{"formula": "Cr2Ru", "sg": "P-3m1", "xc": "r2SCAN+rVV10", "remark": "doubtful", "net spin moment [μ_B/atom]": 0.69}
{"formula": "Na2BaSiSe4", "sg": "I-42m", "xc": "GGA-PBEsol", "atomic volume [Å3/atom]": 27.5}
{"formula": "AlGa2", "sg": "I4/mmm", "case": "on the lattice of InGa2", "xc": "r2SCAN+SOC", "remark": "doubtful", "mean Fermi speed [10⁵ m/s]": 11.11}
{"formula": "HfZrSiGe", "sg": "P21/m", "xc": "r²SCAN", "atomic volume [Å3/atom]": 17.8}
{"formula": "AgHg3", "sg": "Pmm2", "xc": "LDA", "remark": "doubtful: it includes the strain energy of another functional's geometry", "heat of formation [eV atom⁻¹]": 0.08}
{"formula": "CoNi5", "sg": "P4/mmm", "case": "+1% biaxial strain in the (001) plane", "xc": "MEAM (force field)", "atomic volume [Å3/atom]": 11.0}
{"formula": "AlAs2Ga4Sb3", "sg": "Imm2", "xc": "PET-OMAD-S (machine-learned potential)", "bulk modulus K [GPa]": 55}
{"formula": "NiPd2RuSi4", "sg": "Pm", "xc": "GGA-PBEsol", "atomic volume [Å3/atom]": 13.5}
{"formula": "V4W3", "sg": "I4/mmm", "xc": "PET-OMAD-S (machine-learned potential)", "atomic volume [Å3/atom]": 14.1}
{"formula": "SrZrSb2", "sg": "R-3m", "xc": "r²SCAN", "heat of formation [eV atom⁻¹]": -1.01}
{"formula": "AgLa2O6Pd", "sg": "R-3", "xc": "SevenNet-l3i5 (machine-learned potential)", "elastic stiffness coefficient c11 [GPa]": 146.1, "elastic stiffness coefficient c12 [GPa]": 106.7, "elastic stiffness coefficient c13 [GPa]": 57.64, "elastic stiffness coefficient c33 [GPa]": 109.9, "elastic stiffness coefficient c44 [GPa]": 6.92}
{"formula": "CoCu2In2PtZr2", "sg": "P-4m2", "case": "at the lattice parameters of Zr2CoPtCu2Al2", "xc": "LDA", "electronic density of states near the Fermi level (within about 0.2 eV) [states/eV per atom]": 0.651}
{"formula": "CdSc2O4", "sg": "Fd-3m", "case": "at 4 GPa", "xc": "HSE", "Voigt-Reuss-Hill Poisson ratio ν_VRH": 0.341, "speed of sound (longitudinal, polycrystalline) [km/s]": 7.176, "shear sound speed (polycrystalline) [km/s]": 3.526, "Debye temperature from elastic constants [K]": 504.2}
{"formula": "AuGeSb", "sg": "F-43m", "case": "uniaxial ε_[110] = +3%, ε_⊥ = 0", "xc": "MACE-MPA-0 (machine-learned potential)", "total energy per atom referenced to zero strain [meV per atom]": 5.302, "uniaxial normal stress (compression negative) [GPa]": 2.236}
{"formula": "brunogeierite (Fe2GeO4)", "xc": "r²SCAN", "electronic density of states near the Fermi level (within about 0.4 eV) [states/eV per atom]": 0.370, "degree of spin polarisation around E_F [%]": -98.85, "maximum spin magnetic moment on a single atom [Bohr magnetons]": 3.636, "experiment": "ordered moment = 4.05 μB (for Fe, 1.8 K, neutron powder diffraction)"}
{"formula": "C2La", "sg": "C2/m", "case": "at the lattice parameters of YC2", "xc": "GGA-PBEsol", "calculated bandgap [eV]": 0.00, "experiment": "unstrained C2La (tI6 (CaC2 type), I4/mmm): band gap = 0 eV (a metal, no gap)"}
{"formula": "CdCl6RbSb", "sg": "P312", "case": "biaxially strained by +2.4% in the (0001) plane", "xc": "GGA-PBEsol", "total energy per atom referenced to zero strain [meV per atom]": 3.205, "⟨σ_∥⟩ (tension positive) [GPa]": 0.707}
{"formula": "SrMgIn2Ga2", "sg": "P-3m1", "xc": "HSE", "calculated bandgap [eV]": 0.00}
{"formula": "P5Rh5Ta4", "sg": "I-4", "case": "pressure: 4 GPa", "xc": "GGA-PBEsol", "calculated direct band gap [eV]": 1.083}
{"formula": "CaHHgP", "sg": "R-3m", "xc": "HSE12", "remark": "doubtful", "electron band mass [m0]": 0.28}
{"formula": "Al2GaP3", "sg": "Cc", "xc": "HSE", "calculated bandgap [eV]": 2.30}
{"formula": "B4Fe3Mn", "sg": "Cm", "xc": "GGA-PBEsol", "electronic density of states near the Fermi level (within about 0.4 eV) [states/eV per atom]": 0.654, "degree of spin polarisation around E_F [%]": -37.13, "maximum spin magnetic moment on a single atom [Bohr magnetons]": 1.647, "energy difference ΔE with respect to the Pmm2 ordered configuration [meV per atom]": -3.389}
{"formula": "S2Se5TeZr4", "sg": "P3m1", "case": "biaxially strained by +1.5% in the (0001) plane", "xc": "r2SCAN+D3(BJ)", "a-axis length [Å]": 3.833, "c-axis lattice parameter [Å]": 24.52, "crystal density [g cm⁻³]": 5.064, "nearest-neighbor distance averaged over all atoms [Å]": 2.676, "d_min(Se–first shell) [Å]": 2.669, "maximum distance from Se to its first-shell neighbors [Å]": 2.717}
{"formula": "AgMgPd2", "sg": "F-43m", "xc": "HSE", "minimum optical phonon frequency ω_min at the Γ point (imaginary modes negative) [cm-1]": 117.5}